Calculated properties

trigonal Al1 Ga1 In1 Sb3 (P3m1, #156), +1.5% biaxial strain in the (0001) plane; PBE; unit-cell parameter a 4.570 Å; unit cell dimension c 10.93 Å; crystal density 4.843 g/cm³; mean nearest-neighbor separation 2.730 Å; shortest Al–neighbor distance in the first coordination shell 2.701 Å; maximum first-shell bond length around aluminum 2.762 Å
orthorhombic ordered Hf0.5Zr0.5SiO4 (Amm2, #38); PBE+D3(BJ); unit-cell parameter a 3.629 Å; length of lattice vector b 6.020 Å; unit cell dimension c 12.20 Å; crystal density 5.655 g/cm³; mean nearest-neighbor separation 1.865 Å; shortest O–neighbor distance in the first coordination shell 1.719 Å
rhombohedral Al1 Ga2 O6 Sc1 (R3, #146), -1% biaxial strain in the (0001) plane; PBEsol; unit-cell parameter a 4.989 Å; unit cell dimension c 13.52 Å; crystal density 5.253 g/cm³; mean nearest-neighbor separation 1.914 Å; shortest Al–neighbor distance in the first coordination shell 1.882 Å; maximum first-shell bond length around aluminum 1.978 Å
orthorhombic Ca1 Ga1 Pt1 (Pnma, #62), -2% uniaxial strain along [100]; r²SCAN; unit-cell parameter a 6.951 Å; length of lattice vector b 4.447 Å; unit cell dimension c 7.627 Å; crystal density 8.589 g/cm³; mean nearest-neighbor separation 2.713 Å; shortest Pt–neighbor distance in the first coordination shell 2.591 Å; vs expt.: Ca1 Ga1 Pt1 (Pnma): a = 7.184, b = 4.429, c = 7.595 Å (diffraction, on the paper's own axes)
orthorhombic As1 Br1 Cu1 Ga1 (I212121, #24), -0.75% uniaxial strain along [100]; PBE; unit-cell parameter a 5.803 Å; length of lattice vector b 5.988 Å; unit cell dimension c 11.44 Å; crystal density 4.812 g/cm³; mean nearest-neighbor separation 2.445 Å; shortest Cu–neighbor distance in the first coordination shell 2.352 Å
orthorhombic Fe2 Ir1 V3 (Pmma, #51); PBE; unit-cell parameter a 12.40 Å; length of lattice vector b 2.812 Å; unit cell dimension c 4.305 Å
trigonal C3 Ge2 Si4 Ta1 (P3m1, #156), at 2 GPa; rVV10; unit-cell parameter a 3.045 Å; unit cell dimension c 17.94 Å; crystal density 5.469 g/cm³; mean nearest-neighbor separation 2.092 Å; shortest Ta–neighbor distance in the first coordination shell 2.120 Å; maximum first-shell bond length around tantalum 2.120 Å
hexagonal Eu3 Nd2 Sb3 (P63/mcm, #193); PBE+U; unit-cell parameter a 9.440 Å; unit cell dimension c 6.889 Å
FePt2Ni (Pmmm), +2.4% uniaxial strain along [001]; PBEsol; unit-cell parameter a 2.676 Å; length of lattice vector b 3.585 Å; unit cell dimension c 5.514 Å; crystal density 15.85 g/cm³; mean nearest-neighbor separation 2.624 Å; shortest Fe–neighbor distance in the first coordination shell 2.633 Å; vs expt.: unstrained FePt2Ni (ferronickelplatinum, P4/mmm): density 15.39 g/cm³
Cr7MnO12 (R-3); PBE+U; unit-cell parameter a 10.34 Å; unit cell dimension c 6.561 Å
monoclinic Cd1 O3 Sn1 (C2/m, #12), +1% biaxial strain in the (010) plane; PBEsol; unit-cell parameter a 14.07 Å; length of lattice vector b 3.269 Å; unit cell dimension c 6.380 Å; crystal density 6.548 g/cm³; mean nearest-neighbor separation 2.057 Å; shortest Sn–neighbor distance in the first coordination shell 1.974 Å; vs expt.: unstrained Cd1 O3 Sn1 (perovskite type, Pnma): density 7.615 g/cm³ (X-ray cell volume)
rhombohedral C6 Co6 Eu1 Fe6 (R-3m, #166); PBE+U; unit-cell parameter a 9.306 Å; unit cell dimension c 7.366 Å